Calculated properties

With PET-OMat-S (machine-learned potential), we obtain for IrNiCu3Al5 (space group Cm) a bulk modulus of 133 GPa.
Calculations on rhombohedral RbYBiH (space group R3m) with DFT (PBEsol) yield a bulk modulus of 17 GPa.
With PET-MAD-S 1.6 (machine-learned potential), we obtain for rock-salt GaTe (space group Fm-3m) a bulk modulus of 55 GPa. In the lab, GaTe (C2/m) shows a bulk modulus of 30 GPa (lattice constants under pressure).
With HSE06 hybrid DFT, we obtain for hexagonal Nb2RuTi3 (space group P63/mmc) a bulk modulus of 174 GPa.
Calculations on Hf3Ti2In3 (space group Immm) with HSE06 hybrid DFT yield a bulk modulus of 111 GPa.
With HSE06 hybrid DFT, we obtain for hexagonal Zr6ZnBi2 (space group P-62m) a bulk modulus of 111 GPa.
Calculations on monoclinic IrCu11 (space group C2/m) with PET-OMat-S (machine-learned potential) yield a bulk modulus of 155 GPa.
With HSE06 hybrid DFT, we obtain for orthorhombic LiSb3O4Br2 (space group Amm2) (using the LiSb3O4Cl2 cell parameters) a bulk modulus of 70 GPa.
With r2SCAN meta-GGA, we obtain for cubic Sr2HfFeO6 (space group Fm-3m) (remark: doubtful: the run may have ended in a false, metastable or unconverged electronic or spin state) a bulk modulus of 125 GPa.
Calculations on tetragonal Mo2FeGaN (space group P4/mmm) with r2SCAN meta-GGA yield a bulk modulus of 230 GPa.
With DFT (PBEsol), we obtain for Cd3NbAu4 (space group P4/mmm) (on the lattice of Mg3NbAu4) a bulk modulus of 162 GPa.
Calculations on cubic TiFeCoIn (space group F-43m) (using the TiFeCoAl cell parameters) with MACE-MPA-0 (machine-learned potential) yield a bulk modulus of 269 GPa.
Calculations on VSe (space group Cmcm) with MACE-MPA-0 (machine-learned potential) (remark: doubtful) yield a bulk modulus of 79 GPa.
Calculations on cubic Cs2NpCl6 (space group Fm-3m) with MACE-MPA-0+D3(BJ) (machine-learned potential) yield a bulk modulus of 10 GPa.
With DFT (PBEsol), we obtain for monoclinic ordered Mg0.25Zn0.75S0.75Se0.25 (space group Cm) a bulk modulus of 69 GPa.
Calculations on rhombohedral ZnSc2O (space group R-3m) (using the MgSc2O cell parameters) with r2SCAN meta-GGA yield a bulk modulus of 54 GPa.
With SevenNet-0 (machine-learned potential), we obtain for tetragonal La2Pd4GeSb3 (space group P-4m2) a bulk modulus of 98 GPa.
Calculations on LiZr2Mo (space group P4/mmm) with PET-OMat-S (machine-learned potential) yield a bulk modulus of 58 GPa.
With PET-OMat-S (machine-learned potential), we obtain for In3Al2GaN5P (space group Cm) a bulk modulus of 118 GPa.
With rigid-ion Morse (force field), we obtain for Ca2ZnO3 (space group P-3m1) a bulk modulus of 131 GPa.
Calculations on monoclinic ordered CuIn0.5Al0.5O2 (space group P2/m) with DFT (PBEsol) yield a bulk modulus of 155 GPa.
With SevenNet-l3i5 (machine-learned potential), we obtain for rhombohedral LaZrO2 (space group R-3m) a bulk modulus of 191 GPa.
With DFT (PBEsol), we obtain for double perovskite Ba2MnMoO6 (space group Fm-3m) (remark: doubtful) a bulk modulus of 110 GPa.
With DFT (PBEsol), we obtain for rhombohedral Y2CoMnO6 (space group R-3) a bulk modulus of 209 GPa.